Calculated properties

We ran MACE-MPA-0 (machine-learned potential) on Zn4Te3O [Cm] and found that its cell volume per atom is 26 Å^3/atom.
We ran LDA on stannite Cu₂ZnGeTe₄ (+1.6% isotropic strain within the (001) plane) and found that its strain-induced change in total energy is 2.785 meV per atom and its mean biaxial stress (tension positive) is 1.099 GPa.
We ran TASK on GaAl₂As₃ [I4̄m2, No. 119] (ε_[001] = -1%, uniaxial) and found that its direction-averaged hole mass mh (harmonic mean) is 0.252 m0.
Experiment gives unstrained MgSiO3 (P21/c) a volume of 10.45 Å³/atom (diffraction). We ran rigid-ion Morse (force field) on low clinoenstatite MgSiO₃ (-0.8% isotropic strain within the (010) plane) and found that its cell volume per atom is 11 Å^3/atom.
We ran GFN1-xTB (tight binding) on GeSi₂ [C2/m, No. 12] (ε_[100] = +1.5%, uniaxial) and found that its strain-induced change in total energy is 1.614 meV per atom and its σ_uniaxial (tensile > 0) is 1.502 GPa.
Experimentally, unstrained LaNbO4 (C2/c) has a volume of 13.95 Å³/atom (diffraction). We ran PBEsol on fergusonite LaNbO4 [C2/c] (+0.5% biaxial strain in the (010) plane) and found that its cell volume per atom is 14 Å^3/atom.
When SnGeSi2O8 [P321] (P321 order with 100% unlike pairs) is calculated with r2SCAN (remark: doubtful: it includes the strain energy of another functional's geometry), the enthalpy of formation is -2.3 eV atom⁻¹.
We ran PBE+D3(BJ) on WMoSe₄ [P6̄m2, No. 187] (+1.2% isotropic strain within the (0001) plane) (remark: doubtful) and found that its ⟨ε∞⟩ is 13.84 and its zero-frequency electronic refractive index (directional average) is 3.720.
When TaCd₃ [Pm3̄m, No. 221] (-0.5% isotropic strain within the (001) plane) is calculated with PBEsol, the cell volume per atom is 19 Å^3/atom.
When NaLi₂F₃ [Immm, No. 71] is calculated with PBEsol, the effective mass of electrons is 0.71 m0.
We ran PET-OMat-S (machine-learned potential) on CeYCo₆B₄ [P6/mmm, No. 191] (-1.5% isotropic strain within the (0001) plane) and found that its cell volume per atom is 11 Å^3/atom.
When ZrPtS₄ [P2/m, No. 10] (-4.5% biaxial strain parallel to (100), zero out-of-plane strain) is calculated with PBE+rVV10L (remark: doubtful: the gap is so narrow that the bands may be inverted), the direction-averaged hole mass mh (harmonic mean) is 0.454 m0.
We ran revPBE on YHf₂Zr [Pmm2, No. 25] (ε_[001] = +1.2%, uniaxial) and found that its cell volume per atom is 25 Å^3/atom.
When a two-dimensional crystal of BiAsTa₂O₄S₄ (using the BiPTa₂O₄S₄ cell parameters) is calculated with PBEsol, the direction-averaged hole mass mh (harmonic mean) is 0.331 m0.
We ran WC on InBN₂ [P3m1, No. 156] and found that its computed bandgap is 0.9 eV.
When Mg8S7Se [P3m1] (+1% uniaxial strain along [0001]) is calculated with PBEsol+D3(BJ), the direction-averaged hole mass mh (harmonic mean) is 0.690 m0.
We ran SCAN on RuNi₂Sn [Fm3̄m, No. 225] and found that its enthalpy of formation is 0.1 eV atom⁻¹.
We ran r2SCAN on Pb₂Sn₄SSe₅ [Cm, No. 8] (-1.5% uniaxial deformation along [001], cell otherwise fixed) and found that its computed direct gap Eg,dir is 0.271 eV.
When AgInPt₃O₈ [R3m, No. 160] is calculated with PW91, the enthalpy of formation is -0.7 eV atom⁻¹.
When Ga₃N₂As [I4̄m2, No. 119] (-3% isotropic strain within the (100) plane) is calculated with PBE, the unit cell dimension c is 14.31 Å, the mass per unit volume is 5.935 g/cc, the avg. NN distance rNN is 2.061 Å, the minimum first-shell distance around Ga is 1.979 Å, the longest Ga–neighbour distance in the first coordination sphere is 2.046 Å and the strain perpendicular to the (100) plane is 2.291 %.
When AgScSe₂ [P4/mmm, No. 123] is calculated with PBE, the cell volume per atom is 22 Å^3/atom.
When perovskite-type RbNbO₃ [Amm2, No. 38] (-3% isotropic strain within the (001) plane) is calculated with HSE06, the computed direct gap Eg,dir is 4.354 eV.
Experimentally, InP (F-43m) has a volume of 25.03 Å³/atom (diffraction). When wurtzite InP [P6₃mc, No. 186] is calculated with GFN1-xTB (tight binding), the cell volume per atom is 27 Å^3/atom.
When klockmannite CuSe [P63/mmc] is calculated with SCAN, the electronic DOS in a window of about ±0.4 eV centered on the Fermi energy is 0.329 states/eV per atom.